Simulation summary

SrCaCr2Bi4 (space group P4mm); LDA (remark: not the ground state; doubtful); volume per atom 25.9 Å³ per atom
NbRu (space group P4/mmm), +0.5% uniaxial strain along [110]; PBE; volume per atom 16.1 Å³ per atom; vs lab value: unstrained NbRu (P4/mmm): volume = 15.88 Å³/atom (diffraction)
ScGa2AlO6 (space group R3); PBE; volume per atom 10.2 Å³ per atom
ZrSi2O6 (space group C2); PBE; volume per atom 15.8 Å³ per atom
Ba4Y2ScSbSe10 (space group Cm); PET-OMat-S (machine-learned potential); volume per atom 30.9 Å³ per atom
Sr3Co2O5Br2 (space group I4/mmm); PBEsol; volume per atom 16.0 Å³ per atom
GaAlN2 (space group P-6m2); PET-OMAD-S (machine-learned potential); volume per atom 10.4 Å³ per atom
Al2AsSb (space group P-4m2); PET-OMAD-S+D3(BJ) (machine-learned potential); volume per atom 25.1 Å³ per atom
Sb3AsSe3 (space group R3m); PBE+D3(BJ); volume per atom 28.6 Å³ per atom
Cd2HgS2Se (space group P3m1); PET-OMat-S (machine-learned potential); volume per atom 27.7 Å³ per atom
Cd3HgS4 (space group Pm); PET-OMAD-S+D3(BJ) (machine-learned potential); volume per atom 24.2 Å³ per atom
Ti4C3N (space group Pm-3m); PBEsol; volume per atom 9.7 Å³ per atom